Q: What does GGA-PBE give for AlGa$_{3}$P$_{4}$ in R3m ((0001) plane strained biaxially by +2.4%, remaining dimensions unchanged)?
A: The directionally averaged hole effective mass (harmonic mean) is 0.235 m_0, the energy difference ΔE with respect to the unstrained lattice is 13.61 meV per atom and the average in-plane normal stress (+ tensile, − compressive) is 4.255 GPa.

Task: estimate the non-SCC DFTB (tight binding) result for stishovite (SiO2) in P42/mnm.
Answer: energy relative to the C2221 phase 157.8 meV per atom

Q: What does GGA-PBEsol give for cubic diamond (carbon) (ε = -1.5% along [110], all other strain components zero)?
A: The lowest ω$_{opt}$(Γ) (< 0 if imaginary) is 1308 1/cm, the average ε$_{∞}$ is 5.855 and the long-wavelength index of refraction (isotropic average) is 2.420.
In the lab, unstrained C (diamond, Fd-3m) shows an electronic permittivity of 5.7 and a refractive index of 2.42 (average index).

Q: What does MACE-MPA-0 (machine-learned potential) give for D022 niobium trialuminide?
A: The V/N is 15.5 Å3/atom.

Task: estimate the GGA-PBE result for GaCo$_{3}$Fe$_{2}$Y$_{5}$ in Cmcm.
Answer: maximum local spin moment 1.620 μB

Q: What does GLLB-SC give for 2H-tungsten diselenide ((0001) plane strained biaxially by +1%, remaining dimensions unchanged)?
A: The CBM effective mass is 0.49 m_0.

Q: What does PBE+D3(BJ) give for ReMoS$_{3}$Te in P3m1?
A: The V/N is 19.0 Å3/atom.

Task: estimate the HSE result for TiZrCa$_{2}$O$_{6}$ in Fm-3m.
Answer: calculated minimum vertical band gap 4.064 eV

Q: What does GGA-PBE give for WAlN$_{2}$ in R-3m?
A: The calculated band-gap energy is 0.00 eV.

Q: What does MACE-MPA-0 (machine-learned potential) give for ZnHgSSe in P3m1 ((10-10) in-plane biaxial strain of -3.6%)?
A: The V/N is 24.4 Å3/atom.

Q: What does PBE+D3(BJ) give for Mo$_{3}$WS$_{8}$ in Pmm2 ((010) in-plane biaxial strain of +2.4%)?
A: The directionally averaged hole effective mass (harmonic mean) is 0.610 m_0, the energy difference ΔE with respect to the unstrained lattice is 16.29 meV per atom and the average in-plane normal stress (+ tensile, − compressive) is 6.290 GPa.

Q: What does GGA-PBEsol give for Pt$_{2}$GeSi in P2$_{1}$/m?
A: The V/N is 15.6 Å3/atom.

Q: What does GGA-PBE give for AlNbN in P4/nmm?
A: The enthalpy of formation is -0.59 eV atom⁻¹.

Task: estimate the GGA-PBEsol result for CrTiCN in P4/mmm (remark: not the ground state).
Answer: net magnetization 0.49 μ_B/atom

Task: estimate the GGA-PBEsol result for Ta3Nb2C5 in C2/m (-2.4% biaxial strain in the (010) plane).
Answer: V/N 10.6 Å3/atom

Q: What does GGA-PBE give for a sheet of HfSSe?
A: The lowest ω$_{opt}$(Γ) (< 0 if imaginary) is 105.1 1/cm.

Q: What does PBE+D3(BJ) give for Ba3C in P63/mcm?
A: The density of states within about 0.2 eV of the Fermi energy is 0.899 states/eV per atom.

Task: estimate the SevenNet-l3i5 (machine-learned potential) result for V$_{2}$HfGeO$_{8}$ in P-4m2 (remark: without LO-TO splitting).
Answer: highest optical phonon frequency at Γ 696 1/cm

Task: estimate the DFT-LDA result for sodium arsenide in P6$_{3}$/mmc.
Answer: V/N 23.4 Å3/atom
In the lab, Na3As (P63/mmc) shows a volume of 25.17 Å³/atom (diffraction).

Q: What does r²SCAN give for InZr$_{2}$C MAX phase in P6$_{3}$/mmc?
A: The lattice parameter a is 3.363 Å, the lattice constant c is 15.04 Å, the density is 6.971 g/cm3, the mean NN distance is 2.523 Å, the min. Zr–1NN distance is 2.303 Å and the maximum first-shell Zr–neighbour separation r$_{max}$ is 2.303 Å.
In the lab, it shows a = 3.34, c = 14.91 Å (MAX phase) and a density of 7.1 g/cm³ (theoretical density from lattice parameters).

Q: What does PET-MAD-S 1.6 (machine-learned potential) give for Hf$_{3}$Si$_{3}$P$_{8}$ in Imm2?
A: The lowest ω$_{opt}$(Γ) (< 0 if imaginary) is 44.14 1/cm.

Q: What does HSE give for a two-dimensional crystal of AsSbSeTe$_{2}$?
A: The electron affinity is 3.98 eV.

Q: What does GGA-PBEsol give for Ga$_{12}$P$_{6}$As$_{3}$BiSb$_{2}$ in P1?
A: The V/N is 22.9 Å3/atom.

Q: What does r2SCAN+rVV10 give for HfGeTi2O8 in Pmm2 (-2% biaxial strain in the (001) plane)?
A: The V/N is 10.8 Å3/atom.

Task: estimate the GGA-PBEsol result for W$_{3}$Ge$_{2}$Si$_{4}$ in Fmm2 (+1.2% uniaxial strain parallel to [010]).
Answer: density of states within about 0.2 eV of the Fermi energy 0.121 states/eV per atom, energy difference ΔE with respect to the unstrained lattice 2.733 meV per atom and uniaxial stress σ (positive in tension) 5.206 GPa

Task: estimate the GGA-PBE result for Ni$_{3}$PtFe$_{4}$ in P4/mmm.
Answer: density of states within about 0.2 eV of the Fermi energy 0.631 states/eV per atom, spin polarisation in the vicinity of the Fermi level -34.23 % and maximum local spin moment 2.635 μB

Q: What does r²SCAN give for Ga$_{4}$Cr in C2/m?
A: The net magnetization is 0.00 μ_B/atom.

Task: estimate the PW91 result for LiZnP in F-43m (+1% uniaxial strain along [001]).
Answer: calculated band-gap energy 1.23 eV
Measurements on unstrained LiZnP (F-43m) find a band gap of 2.04 eV (optical measurement at room temperature).

Task: estimate the GGA-PBE result for pyrite-type iron ditelluride in Pa-3 (remark: without LO-TO splitting).
Answer: highest optical phonon frequency at Γ 240 1/cm

Task: estimate the GGA-PBE result for Pb$_{5}$SSe$_{4}$ in Immm (remark: doubtful).
Answer: directionally averaged hole effective mass (harmonic mean) 0.136 m_0

Q: What does GGA-PBE give for tetragonal BaNi2As2 in I4/mmm?
A: The density of states within about 0.2 eV of the Fermi energy is 0.776 states/eV per atom.

Task: estimate the GGA-PBEsol result for FePt in Pm-3m (in the CoFe lattice).
Answer: mean NN distance 2.424 Å and average distance from the Pt site to its 8 nearest neighbors 2.424 Å